crystal & space group & case & functional & remark & result & expt. \\
\hline
L12 Ti3Al & Pm-3m & - & PBEsol & - & formation energy -0.26 eV/atom & Ti3Al (P63/mmc): formation enthalpy -100 kJ/mol \\
cubic ZnSe(110) with a cubic GaAs(110) overlayer & - & - & r2SCAN+rVV10 & - & work of separation 1.35 J/m²; shortest distance across 2.40 Å; interface dipole 0.00818 eV & - \\
monoclinic InNbO4(010) grown on tetragonal CuBS2(101) & - & - & r2SCAN+rVV10 with HSE06 band edges & - & valence offset (film less substrate) -2.64 eV; conduction offset (film less substrate) -0.506 eV & - \\
tetragonal AlInP2(100) [zincblende (110)] with a cubic Pt(110) overlayer & - & - & r2SCAN+rVV10 & - & shortest distance across 2.28 Å; interface dipole 0.448 eV & - \\
SiO2 & R-3m & - & r²SCAN & - & volume 15.0 Å³/atom & SiO2 (P3221): volume 12.55 Å³/atom (diffraction) \\
Ni3P & I-4 & - & r2SCAN+rVV10 & - & work of adhesion to sapphire(0001) by r2SCAN+rVV10 1.26 J/m² & - \\
Fm-3m CaO(100) on Fm-3m TbN(100), fit 2 & - & - & r2SCAN+rVV10 with HSE06 band edges & 4f levels left out & valence offset (film less substrate) -2.19 eV; conduction offset (film less substrate) 2.39 eV & - \\
cubic Ca3PN(110) with a cubic BaO(100) overlayer & - & - & r2SCAN+rVV10 & - & work of separation 1.02 J/m²; shortest distance across 2.22 Å; interface dipole -0.546 eV & - \\
tetragonal CaO2(001) with a cubic LiCl(100) overlayer & - & - & r2SCAN+rVV10 & - & work of separation 0.276 J/m²; shortest distance across 2.83 Å; interface dipole 0.199 eV & - \\
Ba4PbTi2SnO12 & P4/mmm & - & r²SCAN & - & magnetic moment 0.00 μB/atom & - \\
tetragonal Sr3Ti2O7(001) grown on hexagonal MoSe2(0001) & - & - & r2SCAN+rVV10 with HSE06 band edges & - & valence offset (film less substrate) 0.0285 eV; conduction offset (film less substrate) 2.08 eV & - \\
olivine Cd2GeO4 & - & - & r²SCAN & - & shear modulus 38 GPa; Young's modulus 104 GPa & - \\
monoclinic As2Te3(001) with a trigonal MgCl2(0001) overlayer, lattice match 2 & - & - & r2SCAN+rVV10 & - & work of separation 0.180 J/m²; shortest distance across 3.51 Å; interface dipole -0.106 eV & - \\
LiCuMg3S4 & R3m & partner: Ag(001) & r2SCAN+rVV10 & - & work of adhesion to Ag(001) by r2SCAN+rVV10 0.80 J/m²; wetting ratio with Ag(001) by r2SCAN+rVV10 0.31 & - \\
cubic ZnS(111)A with a W(111) [Im-3m] overlayer, lattice match 2 & - & - & r2SCAN+rVV10 & - & shortest distance across 2.36 Å; interface dipole 0.835 eV & - \\
Im-3m K(100) on Fm-3m LiF(100) & - & - & r2SCAN+rVV10 & this method failed a lab check: work of separation & work of separation 0.108 J/m² & - \\
1L-GaS on an Au(110) electrode & - & - & r2SCAN+rVV10 & - & unrelaxed work of separation 0.530 J/m²; spacing 2.59 Å; work function of the contact 5.03 eV; change of vacuum level on adding the sheet -0.809 eV & - \\
Y2BiInTa2O12 & P2/c & - & r²SCAN & - & magnetic moment 0.00 μB/atom & - \\
Cmc21 Ca3Ti2O7(100) on I-4 ZnAl2Se4(100) & - & - & r2SCAN+rVV10 & - & work of separation 0.290 J/m²; shortest distance across 2.93 Å; interface dipole -0.340 eV & - \\
rhombohedral Ga2O3(10-11) with an orthorhombic YAlO3(110) overlayer, lattice match 2 & - & - & r2SCAN+rVV10 & - & work of separation 2.63 J/m²; shortest distance across 1.84 Å; interface dipole -0.988 eV & - \\
cubic GaAs(100) grown on tetragonal Cu2CdGeSe4(001) & - & - & r2SCAN+rVV10 with HSE06 band edges & - & valence offset (film less substrate) 0.957 eV; conduction offset (film less substrate) 1.43 eV & - \\
rhombohedral Al2O3(11-23) contacted by cubic Pt(111), lattice match 2 & - & - & r2SCAN+rVV10 with HSE06 band edges & this method failed a lab check: a barrier's change between two metals on one substrate & electron barrier 4.91 eV; hole barrier 3.28 eV & - \\
cubic GaP(111)B grown on cubic AlP(111)A, lattice match 3 & - & - & r2SCAN+rVV10 with HSE06 band edges & - & valence offset (film less substrate) 0.689 eV; conduction offset (film less substrate) 0.637 eV & the interface of AlP with GaP (zincblende): valence band offset 0.55 eV (GaP's edge is the higher) \\
rhombohedral SrNiF6(10-10) with a hexagonal CdS(11-20) overlayer & - & - & r2SCAN+rVV10 & - & work of separation 0.565 J/m²; shortest distance across 2.29 Å; interface dipole -1.20 eV & - \\